{"compound": "Rh₂Al₉ intermetallic", "space_group": "P2₁/c", "method": "r²SCAN", "V/N [Å3/atom]": 16, "experiment": "volume 16.11 Å³/atom (diffraction)"}
{"compound": "LiGaGe", "space_group": "P63mc", "method": "HSE", "calculated band-gap energy [eV]": 0.1}
{"compound": "Rb₂MgGeBr₆", "space_group": "P2₁", "method": "r2SCAN+rVV10", "binding energy of the indirect exciton with lattice screening [eV]": 0.1634, "E_B of the lowest-lying exciton with ionic screening included [eV]": 0.1634, "radius of the lowest excitonic state with phonon screening [Å]": 5.6, "proportion of the lowest exciton's binding energy removed by lattice screening, whether it is direct or indirect [%]": 51, "phonon energy ħω below which 90% of the lattice screening arises [meV]": 33}
{"compound": "YZnGa intermetallic", "space_group": "P6₃mc", "method": "phonons alone in PBEsol, at 300 K", "electron mean free path at 300 K [nm]": 25.1}
{"compound": "lead oxide (PbO)", "space_group": "P4/nmm", "method": "r2SCAN, of the electrons alone, at long wavelengths", "birefringence Δn": 0.112, "index of refraction (n)": 2.456, "experiment": "size of the birefringence 0.13 (litharge, at 671 nm, ordinary minus extraordinary index, Li light), refractive index 2.61 (litharge)"}
{"compound": "monoclinic Cd(OH)₂", "method": "r2SCAN+rVV10", "ρ_calc [g cm⁻³]": 4.96, "E_hull (compound itself excluded from the hull) [meV/atom]": -24, "energy of cohesion [eV per atom]": 3.53, "experiment": "density 4814 kg/m³ (γ, 293 K)"}
{"compound": "B1 ScP", "method": "r2SCAN+rVV10", "V/N [Å3/atom]": 19, "experiment": "volume 18.74 Å³/atom (diffraction)"}
{"compound": "hafnium titanium sulfide (HfTi₂S₆)", "space_group": "C2/m", "method": "HSE", "calculated minimum direct energy gap [eV]": 1.24}
{"compound": "lithium copper indium oxide (LiCuIn₂O₄)", "space_group": "P3̄m1", "method": "r²SCAN", "V/N [Å3/atom]": 12}
{"compound": "Sb₂Te", "space_group": "C2/c", "method": "r2SCAN+D4", "magnetic moment per atom [μB/atom]": 0.0}
{"compound": "copper tantalum selenide (CuTa₂Se₅)", "space_group": "Cmcm", "method": "r2SCAN+rVV10", "ρ_calc [g cm⁻³]": 7.55, "E_hull (compound itself excluded from the hull) [meV/atom]": 55, "energy of cohesion [eV per atom]": 5.03, "DOS at the Fermi level [per eV per atom]": 0.47}
{"compound": "NaLaO(OH)2", "space_group": "Fmmm", "method": "HSE06, of the electrons alone, at long wavelengths", "birefringence Δn": 0.127, "index of refraction (n)": 1.664}
{"compound": "TlLu2Te6", "space_group": "I4/mmm", "method": "r2SCAN, for the best-conducting or the mean polarisation", "lowest plasmon energy (best-conducting or mean polarization) [eV]": 16.67}
{"compound": "calcium palladium aluminum silicide (CaPdAlSi)", "space_group": "Cmcm", "method": "GGA-PBEsol", "ρ_calc [g cm⁻³]": 4.41, "DOS at the Fermi level [per eV per atom]": 0.48}
{"compound": "lithium aluminum hydride (Li₅Al₆H₄)", "space_group": "R3̄m", "method": "r2SCAN+rVV10", "magnetic moment per atom [μB/atom]": 0.0}
{"compound": "Sc₂GeB₂", "space_group": "P6̄m2", "method": "anisotropic Eliashberg theory in PBEsol", "T_c obtained by solving the anisotropic Eliashberg equations [K]": 6.8}